[r²SCAN] Rb₃K₃Hg₃Te₂Se in Imm2, #44, P = 4 GPa: volume = 30.9 Å³ per atom
[HSE] In₄Al₃As₂Bi₅ in R3m, #160: volume = 32.7 Å³ per atom
[r2SCAN+rVV10] Hf₂SnS₃Te₃ in P3m1, #156: volume = 26.8 Å³ per atom
[DFT-LDA] zirconium dialuminide in P6/mmm, #191: volume = 17.2 Å³ per atom
[MACE-MPA-0 (machine-learned potential)] NbCrN in P4/nmm: volume = 11.3 Å³ per atom; vs experiment: volume 11.36 Å³/atom (diffraction)
[TM] Ag₂MgI₄ (silver magnesium iodide) in P4̄2m, #111: volume = 35.8 Å³ per atom
[PET-OMAD-S (machine-learned potential)] intermetallic Ti₂Al in P6₃/mmc, #194: volume = 16.1 Å³ per atom
[HISS] PtCuAsS₂ in Cmc2₁, #36: volume = 17.3 Å³ per atom; vs experiment: volume 17.45 Å³/atom (diffraction)
[DFT-LDA] CaHfF6 in Fm-3m: volume = 18.3 Å³ per atom
[PET-OMAD-S (machine-learned potential)] SrCaHg4 in Cm: volume = 25.8 Å³ per atom
[rVV10] W₃NbC₄ (tungsten niobium carbide) in Cmm2, #35: volume = 11.0 Å³ per atom
[revPBE0] Mg₂SeTe in P3m1, #156, P = 4.5 GPa: volume = 27.6 Å³ per atom
[GGA-PBEsol] calcium cyanamide in R3̄m, #166: volume = 14.3 Å³ per atom; vs experiment: volume 14.54 Å³/atom (diffraction)
[rVV10] NiC₂N₂S₂ in P1̄, #2: volume = 16.0 Å³ per atom; vs experiment: NiC2N2S2 (C2/m): volume 15.96 Å³/atom (2 K, diffraction)
[r2SCAN+SOC] Hf₃TaC₂N₂ in P4/mmm, #123: volume = 11.7 Å³ per atom
[PBEsol+D3] Cs2MgH4 in I4/mmm: volume = 18.2 Å³ per atom; vs experiment: Cs2MgH4 (Pnma): volume 23.59 Å³/atom (diffraction)